DFT results

* Sn5Ge7 in P3, point defect In_Ge (next to 4 Sn), 1-in-21 replacement: r²SCAN+rVV10 substitution energy 0.55 eV
* NbMo4Cr in P4/mmm: GGA-PBEsol cell volume per atom 15.0 Å3/atom
* Bi2Se2Te in R3m, atomically thin sheet, 1-layer slab: evGW0@PBEsol calculated VBM–CBM gap 1.55 eV; vs measured: bulk Bi2Se2Te (alloy, R-3m): band gap 0.25 eV (ARPES at 10-80 K)
* Cd3ZnSTe2Se in Pm: PET-OMat-S+D3(BJ) (machine-learned potential) formation enthalpy -0.43 eV atom⁻¹
* Pb4Sn2S2Te3Se in Amm2: LAK (remark: doubtful: it includes the strain energy of another functional's geometry) formation enthalpy -0.42 eV atom⁻¹
* NiGaO3, (001) slab, thickness ≈ 9 Å, indexed as {0001} in the underlying hexagonal cell, In substituted for the outermost Ga: GGA-PBEsol electron affinity χ 4.01 eV
* InB4Sb5 in Cm: r²SCAN near-Fermi-level density of states (DOS, window half-width ≈ 0.4 eV) 0.089 states/eV per atom
* hexagonal perovskite Ba5Ta4O15, point defect Pb_Ta (3-fold site), 1-in-4 replacement: SCAN net spin magnetization integrated over the cell 1 Bohr magnetons, highest spin moment of any atom 0.305 Bohr magnetons